Computed values

PET-OMat-S (machine-learned potential) gives an atomically thin sheet of tin(II) sulfide (SnS) (remark: without LO-TO splitting) a highest zone-center phonon of 293 cm-1.

DFT (PBE) gives MnAuSb in F-43m, no. 216 (remark: not the ground state; without LO-TO splitting) a highest zone-center phonon of 135 cm-1.

MACE-MPA-0 (machine-learned potential) predicts that ordered Nb0.75Ta0.25N in Pm-3m, no. 221 (remark: without LO-TO splitting) has a highest zone-center phonon of 412 cm-1.

DFT (PBE) predicts that AuScAg2 in Fm-3m, no. 225 (remark: without LO-TO splitting) has a highest zone-center phonon of 194 cm-1.

WC predicts that niobium monophosphide (NbP) in I4_1md, no. 109 (remark: without LO-TO splitting) has a highest zone-center phonon of 392 cm-1. As measured, it has a highest zone-centre phonon of 391 cm⁻¹ (single crystal, Raman at room temperature).

DFT (PBEsol) gives ordered Mg0.75Zn0.25O in Pm-3m, no. 221 (at 20 GPa) (remark: without LO-TO splitting) a highest zone-center phonon of 596 cm-1.

DFT (PBE) gives rorisite (CaFCl) in P4/nmm (remark: without LO-TO splitting) a highest zone-center phonon of 334 cm-1.

PET-OMat-S (machine-learned potential) gives ordered CdS0.5Se0.5 in P-4m2, no. 115 (+3% biaxial strain in the (001) plane) (remark: without LO-TO splitting) a highest zone-center phonon of 226 cm-1.

DFT (PBEsol) predicts that Al3P2As in P3m1, no. 156 (-1.5% uniaxial strain along [0001]) (remark: without LO-TO splitting) has a highest zone-center phonon of 441 cm-1.

PET-OMat-S (machine-learned potential) predicts that silver monoxide (AgO) in P4_2/mmc, no. 131 (remark: without LO-TO splitting) has a highest zone-center phonon of 432 cm-1.

DFT (PBE) predicts that titanium monosilicide (TiSi) in Cmmm, no. 65 (+1.6% biaxial strain in the (010) plane) (remark: without LO-TO splitting) has a highest zone-center phonon of 338 cm-1.

PET-OMat-S (machine-learned potential) predicts that TiWSe2 in P-3m1, no. 164 (remark: without LO-TO splitting) has a highest zone-center phonon of 237 cm-1.

PET-MAD-S 1.6 (machine-learned potential) gives Pb3ZnSeTe3 in R3m, no. 160 (remark: without LO-TO splitting) a highest zone-center phonon of 185 cm-1.

DFT (PBEsol) gives TaVN in P4/nmm, no. 129 (remark: without LO-TO splitting) a highest zone-center phonon of 567 cm-1.

DFT (PBEsol) predicts that ThPt2Si2 in I4/mmm (remark: without LO-TO splitting) has a highest zone-center phonon of 428 cm-1.

DFT-LDA gives PbGeO2 in P4/nmm, no. 129 (remark: without LO-TO splitting) a highest zone-center phonon of 525 cm-1.

DFT (PBEsol) predicts that ordered LiCl0.5Br0.5 in P3m1, no. 156 (-1% biaxial strain in the (0001) plane) (remark: without LO-TO splitting) has a highest zone-center phonon of 377 cm-1.

PET-OMat-S (machine-learned potential) gives InB2N2P in Cm (remark: without LO-TO splitting) a highest zone-center phonon of 1442 cm-1.

GFN1-xTB (tight binding) predicts that W2MoReS8 in Pmm2, no. 25 (remark: doubtful: it relaxed to a cell whose proportions differ from the given one's by over 8%; without LO-TO splitting) has a highest zone-center phonon of 439 cm-1.

PET-MAD-S 1.6 (machine-learned potential) predicts that Ag2CuSn in P3m1, no. 156 (remark: without LO-TO splitting) has a highest zone-center phonon of 192 cm-1.

DFT (PBEsol) predicts that Nb2Mo in Fmmm, no. 69 (remark: without LO-TO splitting) has a highest zone-center phonon of 213 cm-1.

MACE-MPA-0 (machine-learned potential) predicts that Ga4Al3N4Sb3 in Cm, no. 8 (remark: doubtful: it relaxed to a cell whose proportions differ from the given one's by over 8%; without LO-TO splitting) has a highest zone-center phonon of 511 cm-1.

DFT (PBE) predicts that bismuth oxyselenide (Bi2O2Se) in I4/mmm, no. 139 (+0.75% uniaxial strain along [001]) (remark: without LO-TO splitting) has a highest zone-center phonon of 417 cm-1.

DFT (PBE) gives HgZnSSe in R3m, no. 160 (at 1 GPa) (remark: without LO-TO splitting) a highest zone-center phonon of 261 cm-1.